Calculated properties

Compound, Space group, Case, experiment, Theory, Remark, Result
"AlGaAs2/GaAs (anion first, ε = −1.3% in GaAs)", -, -, -, VASP (LAK), positive if it keeps its carrier in the second material, valence band edge offset 0.297 eV; conduction-band discontinuity ΔEC 0.00873 eV
tetragonal Te2I (ditellurium iodide), "P4/nmm, No. 129", compare: structure, Te2I (Pnma): volume 35.98 Å³/atom (diffraction), RPBE, -, volume calculated with the RPBE functional 46.24 A^3/atom; E_form (GGA-RPBE) 0.006 eV per atom
orthorhombic IrCeSb, "Pnma, No. 62", -, -, GGA-PBEsol, -, volume 21.3 A^3/atom
tetragonal Pb2CsBr5, -, Tl_Pb defect, -, "the study of a defect (r2SCAN+rVV10, against HSE06's band edges, with one trapped carrier's self-interaction removed)", -, "defect formation energy (DFE) with EF at the center of the band gap, under defect-favoring growth conditions 0.19 eV"
KAuF6, R-3m, -, -, r2SCAN+rVV10, -, mass per unit volume 5.02 g/cm3; formation energy with respect to competing phases 10 meV/atom; cohesive energy per atom 2.97 eV per atom
hexagonal W2LiP3, "P63/mmc, No. 194", non-spin-polarized, -, GGA-PBE, -, formation energy -0.47 eV per atom
gillespite-type CrCaSi4O10, -, -, volume 12.86 Å³/atom (diffraction), r2SCAN+U, -, volume 12.9 A^3/atom
hexagonal SrKSb, "P63/mmc, No. 194", H_i defect, -, "the study of a defect (r2SCAN+rVV10, against HSE06's band edges)", -, "defect formation energy (DFE) with EF at the center of the band gap, under defect-favoring growth conditions 1.44 eV"